Simulation summary

Task: estimate the r²SCAN+D3(BJ) result for Ti3SSe5 [Cm].
Answer: atomic volume 21.4 A^3/atom

Task: estimate the r²SCAN result for MgZn2Te3 [P-3m1].
Answer: atomic volume 24.5 A^3/atom

Task: estimate the r²SCAN+D3(BJ) result for AgSbO2 [R-3m].
Answer: atomic volume 15.2 A^3/atom

Task: estimate the HSE result for Pd3Au2Sn3 [R-3m].
Answer: formation energy per atom -0.28 eV/atom

Q: What does rSCAN give for CuAl2-type FeGe2?
A: The DOS near EF (about ±0.2 eV) is 0.398 states/eV per atom, the spin polarization P close to the Fermi level is -9.75 % and the maximum spin magnetic moment on a single atom is 1.925 μ_B.
In experiments on it, the ordered moment is 1.2 μB (tetragonal Al2Cu type, for Fe).

Q: What does r²SCAN+D3(BJ) give for Ta3MoSe8 [Imm2] (+0.5% [100] uniaxial strain)?
A: The lattice parameter a is 3.434 Å, the unit-cell parameter b is 25.81 Å, the cell length c is 5.918 Å, the crystallographic density Dx is 8.044 g cm⁻³, the mean NN distance is 2.571 Å and the shortest Mo–X distance (X in the first shell) is 2.552 Å.

Q: What does HSE give for RhNi3Al4 [P4/mmm]?
A: The compression modulus is 181 GPa.

Task: estimate the LDA result for ordered TaW0.5Mo0.5Se4 [P-6m2] (+1.6% [11-20] uniaxial strain).
Answer: DOS near EF (about ±0.4 eV) 0.360 states/eV per atom

Q: What does r²SCAN give for Fe6NiPtN2 [I4/mmm]?
A: The lattice parameter a is 5.399 Å, the cell length c is 7.632 Å, the crystallographic density Dx is 9.209 g cm⁻³ and the mean NN distance is 2.067 Å.

Task: estimate the GGA-PBEsol result for ordered Nb0.75Ta0.25Co [P4/mmm].
Answer: formation energy per atom -0.04 eV/atom

Q: What does optB88-vdW give for rhombohedral graphite (C) [R-3m] (+0.75% [11-20] uniaxial strain)?
A: The elastic strain energy is 1.502 meV/atom and the stress along the uniaxial loading direction (positive for tension) is 7.295 GPa.

Q: What does mBEEF give for Au5BiO5 [C2/m]?
A: The DOS near EF (about ±0.4 eV) is 0.333 states/eV per atom.

Task: estimate the HSE06+BSE result for K6OSe2 [P-3m1] (+4.5% shear, axes [1-100] and [0001]).
Answer: electron–hole binding energy of the lowest direct excitonic state 0.677 eV and optical gap (lowest bright exciton) 2.004 eV

Task: estimate the PET-MAD-S 1.6 (machine-learned potential) result for Al5PSb4 [I-4].
Answer: compression modulus 56 GPa

Task: estimate the HSE result for ordered Hf0.5Zr0.5O2 [Cmmm].
Answer: computed VBM–CBM gap 5.34 eV

Q: What does optB88-vdW give for SrLi4Ge3 [P4/mmm]?
A: The atomic volume is 21.1 A^3/atom.